| Formula | Symmetry | System | Method | Remark | Result | measured |
|---|---|---|---|---|---|---|
| Hf5Te4 | I4/m | lanthanum on the hafnium site (12-fold site), sublattice concentration 1/15 | DFT (PBEsol) | - | near-Fermi-level density of states (DOS, window half-width ≈ 0.4 eV) 0.591 states/eV per atom | - |
| Sc2AuAg3 | P4mm | Ga substituting for Au, 1 in 4 | HSE12 | - | near-Fermi-level density of states (DOS, window half-width ≈ 0.4 eV) 0.201 states/eV per atom | - |
| Ti2WTa3C6 | P-1 | neutral tantalum-on-titanium antisite, calculated in a cell of 24 atoms | HSE06 hybrid DFT | - | near-Fermi-level density of states (DOS, window half-width ≈ 0.4 eV) 0.243 states/eV per atom | - |
| ZrCoPt2 | P4/mmm | Cu substituting for Pt, 1 in 16 | r2SCAN meta-GGA | - | near-Fermi-level density of states (DOS, window half-width ≈ 0.4 eV) 0.382 states/eV per atom; spin polarization around the Fermi energy -60.00 %; net spin magnetic moment per cell 6.316 Bohr magnetons; maximum site-projected spin moment 1.244 Bohr magnetons | - |
| Hg2CuTi-type GaCoMn2 | - | zinc on the manganese site (next to 4 Co and 4 Mn), sublattice concentration 1/16 | DFT (PBEsol) | doubtful | near-Fermi-level density of states (DOS, window half-width ≈ 0.4 eV) 0.609 states/eV per atom; spin polarization around the Fermi energy 47.98 %; net spin magnetic moment per cell 11.15 Bohr magnetons; maximum site-projected spin moment 2.627 Bohr magnetons | - |
| Mo14NbTi | Cmmm | neutral niobium-on-molybdenum antisite (site 1 of 6), calculated in a cell of 32 atoms | r2SCAN meta-GGA | - | near-Fermi-level density of states (DOS, window half-width ≈ 0.4 eV) 0.521 states/eV per atom | - |
| PdRh2Y5 | Fmmm | neutral nitrogen interstitial, calculated in a cell of 32 atoms | HSEsol | - | near-Fermi-level density of states (DOS, window half-width ≈ 0.4 eV) 0.609 states/eV per atom | - |
| NbZnF6 | P312 | neutral fluorine vacancy, calculated in a cell of 24 atoms | HSE06 hybrid DFT | doubtful: the run may have ended in a false, metastable or unconverged electronic or spin state | near-Fermi-level density of states (DOS, window half-width ≈ 0.4 eV) 0.362 states/eV per atom | - |
| MoBa2O4 | I4/mmm | - | TM | - | near-Fermi-level density of states (DOS, window half-width ≈ 0.4 eV) 0.409 states/eV per atom | - |
| Ni3CoRh12 | P4/mmm | - | HSE12s | - | near-Fermi-level density of states (DOS, window half-width ≈ 0.4 eV) 0.530 states/eV per atom; spin polarization around the Fermi energy -55.29 %; maximum site-projected spin moment 2.335 Bohr magnetons | - |
| Fe4MoMg | F-43m | neutral molybdenum-on-iron antisite, calculated in a cell of 24 atoms | r2SCAN meta-GGA | doubtful | near-Fermi-level density of states (DOS, window half-width ≈ 0.4 eV) 0.644 states/eV per atom; spin polarization around the Fermi energy 19.33 %; net spin magnetic moment per cell 29.16 Bohr magnetons; maximum site-projected spin moment 2.488 Bohr magnetons | - |
| Zr2Mo6S15Cl | P1 | - | optB88-vdW | - | near-Fermi-level density of states (DOS, window half-width ≈ 0.4 eV) 0.268 states/eV per atom | - |
| Hf2PtAl2 | P4/mbm | Ga substituting for Al, 1 in 16 | r²SCAN+SOC | - | near-Fermi-level density of states (DOS, window half-width ≈ 0.4 eV) 0.351 states/eV per atom | - |
| ZnTi4N2 | Cmcm | neutral carbon interstitial, calculated in a cell of 42 atoms | DFT (PBEsol) | - | near-Fermi-level density of states (DOS, window half-width ≈ 0.4 eV) 0.445 states/eV per atom | - |
| Bi3Pd12Pt | P4/mmm | neutral palladium vacancy (site 3 of 5), calculated in a cell of 32 atoms | optB88-vdW | - | near-Fermi-level density of states (DOS, window half-width ≈ 0.4 eV) 0.751 states/eV per atom | - |
| Au2Sr4N | I4/mmm | neutral nitrogen vacancy, calculated in a cell of 35 atoms | rev-vdW-DF2 | - | near-Fermi-level density of states (DOS, window half-width ≈ 0.4 eV) 0.503 states/eV per atom | - |
| Pd2In3 | P-3m1 | Pb substituting for In (6-fold site), 11.1% Pb | optB88-vdW | - | near-Fermi-level density of states (DOS, window half-width ≈ 0.4 eV) 0.306 states/eV per atom | - |
| Ti2CuAlPt | Amm2 | - | SOGGA11 | - | near-Fermi-level density of states (DOS, window half-width ≈ 0.4 eV) 0.967 states/eV per atom | - |
| Co8RhS8 | I4/mmm | nitrogen on the sulfur site (5-fold site), sublattice concentration 1/16 | HSE06 hybrid DFT | doubtful: this method may have relaxed the cell to another structure than the given one | near-Fermi-level density of states (DOS, window half-width ≈ 0.4 eV) 0.263 states/eV per atom | - |
| Co2CsSe2 | I4/mmm | - | DFT (PBEsol) | - | near-Fermi-level density of states (DOS, window half-width ≈ 0.4 eV) 0.852 states/eV per atom; spin polarization around the Fermi energy 24.98 %; maximum site-projected spin moment 0.783 Bohr magnetons | ordered moment = 0.52 μB (single crystal, for Co, SQUID-VSM magnetisation) |
| InAgSe2 | R-3m | carbon on the selenium site, with 12.5% carbon | DFT (PBEsol) | - | near-Fermi-level density of states (DOS, window half-width ≈ 0.4 eV) 0.448 states/eV per atom | - |
| Ni4LaGe2 | I4/mcm | - | DFT (PBEsol) | - | near-Fermi-level density of states (DOS, window half-width ≈ 0.4 eV) 0.689 states/eV per atom; isotropic shear modulus μ (Hill approximation) 39.93 GPa; E_VRH 110.2 GPa; elastic stiffness constant C11 229.9 GPa; elastic stiffness constant C12 95.98 GPa; elastic stiffness constant C13 124.7 GPa | - |
| Bi2AuMg6 | P-62m | neutral bismuth-on-magnesium antisite (10-fold site), calculated in a cell of 27 atoms | r²SCAN+SOC | - | near-Fermi-level density of states (DOS, window half-width ≈ 0.4 eV) 0.238 states/eV per atom | - |
| CoPdCuSn | P3m1 | - | r²SCAN+rVV10 | - | near-Fermi-level density of states (DOS, window half-width ≈ 0.4 eV) 0.938 states/eV per atom | - |
| Al3TiZr2 | P63/mmc | neutral zirconium-on-titanium antisite, calculated in a cell of 36 atoms | DFT (PBEsol) | - | near-Fermi-level density of states (DOS, window half-width ≈ 0.4 eV) 0.928 states/eV per atom | - |
| ZnLaSi | P63/mmc | - | r²SCAN+SOC | - | near-Fermi-level density of states (DOS, window half-width ≈ 0.4 eV) 0.565 states/eV per atom | - |
| Cu3V | I4/mmm | - | r2SCAN meta-GGA | - | near-Fermi-level density of states (DOS, window half-width ≈ 0.4 eV) 0.625 states/eV per atom | - |
| Pt5Fe3 | P2/m | aluminum on the platinum site (site 4 of 4), sublattice concentration 1/20 | r2SCAN meta-GGA | - | near-Fermi-level density of states (DOS, window half-width ≈ 0.4 eV) 0.599 states/eV per atom; spin polarization around the Fermi energy 2.73 %; net spin magnetic moment per cell 0.683 Bohr magnetons; maximum site-projected spin moment 3.398 Bohr magnetons | - |
| Al3NiRu4Ge2 | C2/m | - | HSE12 | - | near-Fermi-level density of states (DOS, window half-width ≈ 0.4 eV) 0.124 states/eV per atom | - |
| GaNi4Sc | F-43m | neutral nickel vacancy, calculated in a cell of 24 atoms | DFT (PBEsol) | - | near-Fermi-level density of states (DOS, window half-width ≈ 0.4 eV) 0.802 states/eV per atom | - |
| Pd6MnHf | P63/mmc | - | DFT (PBEsol) | - | near-Fermi-level density of states (DOS, window half-width ≈ 0.4 eV) 0.685 states/eV per atom; spin polarization around the Fermi energy 14.86 %; isotropic shear modulus μ (Hill approximation) 74.38 GPa; E_VRH 197.3 GPa; elastic stiffness constant C11 295.5 GPa; elastic stiffness constant C12 144.7 GPa | - |
| Bi2ZnPd9 | P4/mmm | neutral palladium-on-bismuth antisite, calculated in a cell of 24 atoms | r2SCAN meta-GGA | - | near-Fermi-level density of states (DOS, window half-width ≈ 0.4 eV) 0.735 states/eV per atom | - |